DFT results

With GW (G0W0 from PBE), we obtain for wurtzite InP a theoretical minimum vertical band gap of 1.139 eV. Experimentally, InP (P63mc) has a band gap of 1.42 eV (nanostructure, 300 K, photoluminescence).